Simulation summary

compound, space group, case, theory, remark, result, experiment
Cs2ReFBr5, I4mm, -, SevenNet-l3i5 (machine-learned potential), not the ground state, mean atomic volume 36.6 Å^3/atom, -
Ta-Fe-Ga compound Ta2Fe3Ga, P63/mmc, -, r²SCAN, -, length of lattice vector a 4.838 angstrom; lattice parameter c 8.033 angstrom; density ρ 12.22 g/cm3; average distance from each atom to its closest neighbor 2.528 angstrom; separation of the closest pair of atoms 2.337 angstrom, -
LaSeF, P63/mmc, "(11-20)-oriented surface, thickness t = 8.4 Å", LDA, -, calculated minimum direct band gap 2.019 eV, "bulk LaSeF (P63/mmc): band gap 2.81 eV (powder, diffuse reflectance)"
Fr2MgF4 (francium magnesium fluoride), I4/mmm, "(100)-oriented surface, thickness t = 8.4 Å", r2SCAN+SOC, doubtful: it includes the strain energy of another functional's geometry, surface energy γ 0.34 J/m2, -
W-Ta-Nb compound WTa4Nb2, Cm, -, PET-MAD-S 1.6 (machine-learned potential), -, mean atomic volume 17.8 Å^3/atom, -
Rb2Pd3S4 (rubidium palladium sulfide), Fddd, "(010)-oriented surface, thickness t = 8.0 Å", LDA, doubtful: it includes the strain energy of another functional's geometry, surface energy γ 0.98 J/m2, -
Au2Cu2Sn, I4mm, "Cd substituting for Au (10-fold site), 1 in 10", LDA, -, D(E) averaged from about 0.4 eV below to about 0.4 eV above EF 0.295 states/eV per atom, -
Ta-Mn-Cu-Pt compound Ta2MnCuPt12, I4/mmm, -, r²SCAN, -, magnetic moment 0.31 μ_B/atom, -